compound & symmetry & case & experiment & functional & remark & result \\
\hline
chair graphane (CH) & - & sheared by +3% between the [11-20] and [1-100] axes & - & HSE06@PBE & - & theoretical energy band gap 4.7 eV \\
2H-WSSe & - & - & - & GFN1-xTB (tight binding) & - & bulk modulus 60 GPa \\
Ti$_{2}$ZrBa$_{3}$O$_{9}$ & P4/mmm, no. 123 & - & - & GGA-PBEsol & - & E$_{f}$ -3.3 eV atom⁻¹ \\
Ni$_{2}$Pd$_{2}$GeSi$_{3}$ & Pm, no. 6 & - & - & GGA-PBE & doubtful: it includes the strain energy of another functional's geometry & E$_{f}$ -0.4 eV atom⁻¹ \\
MgAl2CSi & P3m1 & at 3 GPa & - & r²SCAN & - & lattice constant a 3.693 Å; c 6.195 Å; density 2.687 g cm⁻³; average nearest-neighbor distance ⟨d$_{NN}$⟩ 2.254 Å; avg. NN distance at the Si site (7 neighbors) 2.523 Å \\
BaSrHf2O6 & P4/mmm & - & - & GGA-PBE & doubtful: it includes the strain energy of another functional's geometry & E$_{f}$ -3.3 eV atom⁻¹ \\
LaCa$_{7}$ & P-6m2, no. 187 & -1% biaxial strain parallel to (0001) & - & LDA+SOC & - & theoretical energy band gap 0.0 eV \\
wurtzite InN & - & +0.75% strain applied along the [1-100] axis & InN (F-43m): highest zone-centre phonon 457 cm⁻¹ (film, Raman scattering) & r²SCAN & without LO-TO splitting & highest Γ-point phonon frequency 569 cm⁻¹ \\
SnPdNiAu & P3m1, no. 156 & - & - & GGA-PBEsol & doubtful & average Fermi velocity 4.720 10⁵ m/s \\
HfZr2TiO8 & I-42m & - & - & GGA-PBEsol & - & lattice constant a 5.016 Å; c 10.37 Å; density 6.838 g cm⁻³; average nearest-neighbor distance ⟨d$_{NN}$⟩ 1.977 Å \\
AlGa$_{2}$In$_{2}$N$_{5}$ & Imm2, no. 44 & +2% biaxial strain parallel to (001) & - & GFN1-xTB (tight binding) & - & strain energy per atom 4.168 meV per atom; ⟨σ$_{∥}$⟩ (tension positive) 2.313 GPa \\
cassiterite (SnO$_{2}$) & - & - & C33 449.6 GPa (single crystal), C44 103 GPa (single crystal, ultrasonic pulse superposition), Poisson's ratio 0.29 (single crystal, Voigt-Reuss-Hill average of ultrasonic elastic constants) & LDA & - & elastic tensor component C$_{33}$ 428.6 GPa; elastic tensor component C$_{44}$ 93.80 GPa; Poisson's ratio from the Hill-averaged bulk and shear moduli 0.307 \\
Zr$_{2}$SrBaO$_{6}$ & P4/mmm, no. 123 & +2.4% strain applied along the [001] axis & - & GGA-PBE & doubtful & reciprocal of the direction-averaged inverse hole effective mass 1.336 m_e \\
Ir$_{3}$Ta & Pm-3m, no. 221 & keeping the ZrIr$_{3}$ lattice & - & revPBE & - & DOS within ~0.2 eV of E$_{F}$ 0.392 states/eV per atom; average Fermi velocity 5.676 10⁵ m/s; G$_{Hill}$ 179.0 GPa; Young's modulus (Voigt–Reuss–Hill average) 435.4 GPa; elastic tensor component C$_{11}$ 441.4 GPa; elastic tensor component C$_{12}$ 163.0 GPa \\
W$_{3}$Hf$_{2}$N$_{5}$ & P-6m2, no. 187 & - & - & PET-OMat-S (machine-learned potential) & without LO-TO splitting & highest Γ-point phonon frequency 580 cm⁻¹ \\
AlRu & P-6m2, no. 187 & - & - & PET-OMat-S (machine-learned potential) & without LO-TO splitting & highest Γ-point phonon frequency 379 cm⁻¹ \\
monoclinic InSe & C2/m, no. 12 & - & InSe (phase not stated): band gap 1.2 eV & GW (G0W0 from PBE) & - & theoretical energy band gap 1.6 eV \\
AgCoErB$_{2}$ & I-4m2, no. 119 & - & - & GGA-PBEsol & - & magnetization M 0.5 μB per atom \\
Cd2SSe & R3m & -1% biaxial strain in the (0001) plane & - & GGA-PBEsol & - & strain energy per atom 1.782 meV per atom; ⟨σ$_{∥}$⟩ (tension positive) -0.940 GPa \\
WZrC$_{2}$ & Pmm2, no. 25 & - & - & WC & - & DOS within ~0.2 eV of E$_{F}$ 0.762 states/eV per atom; average Fermi velocity 2.915 10⁵ m/s \\
In$_{5}$Sb$_{3}$Bi$_{2}$ & R3m, no. 160 & - & - & GGA-PBE & - & lattice constant a 4.753 Å; c 58.21 Å; density 5.936 g cm⁻³; average nearest-neighbor distance ⟨d$_{NN}$⟩ 2.897 Å \\
Sn$_{2}$Ca$_{3}$Te$_{7}$ & I4/mmm, no. 139 & under 2 GPa & - & LDA & - & DOS within ~0.4 eV of E$_{F}$ 0.506 states/eV per atom \\
ordered Ge$_{0.5}$Si$_{0.5}$O$_{2}$ & Pmn2$_{1}$, no. 31 & +0.8% biaxial strain parallel to (001) & - & MACE-MPA-0 (machine-learned potential) & - & cell volume per atom 9 Å³/atom \\
V$_{2}$Nb$_{2}$TaN$_{5}$ & R3m, no. 160 & under 2 GPa & - & PET-OMAD-S (machine-learned potential) & - & cell volume per atom 10 Å³/atom \\
Fe2PdPt3Ni2 & Pmmm & - & - & LAK & doubtful: it includes the strain energy of another functional's geometry & E$_{f}$ -0.3 eV atom⁻¹ \\
Cs2PbPBr & Cmmm & - & - & r²SCAN & - & theoretical energy band gap 0.0 eV \\
TiCuCsN$_{2}$ & P-4m2, no. 115 & - & - & PET-MAD-S 1.6 (machine-learned potential) & - & cell volume per atom 18 Å³/atom \\
NbTa$_{2}$HfO$_{8}$ & Imm2, no. 44 & -1% strain applied along the [010] axis & - & rev-vdW-DF2 & - & DOS within ~0.4 eV of E$_{F}$ 0.359 states/eV per atom \\
NbCr3O8 & Pm & - & - & GGA-PBE & - & magnetization M 0.6 μB per atom \\
ordered MoSe$_{1.5}$Te$_{0.5}$ & P-6m2, no. 187 & P3m1 atomic arrangement with 15% mixed pairs & - & PET-OMat-S+D3(BJ) (machine-learned potential) & - & cell volume per atom 21 Å³/atom \\
c-BP & - & - & volume 11.68 Å³/atom (diffraction) & PBE+D3(BJ) & - & cell volume per atom 11 Å³/atom \\
MnCoNi6 & P4/mmm & +4.5% shear strain between [100] and [001] & - & MEAM (force field) & - & strain energy per atom 7.770 meV per atom; stress in shear 4.986 GPa \\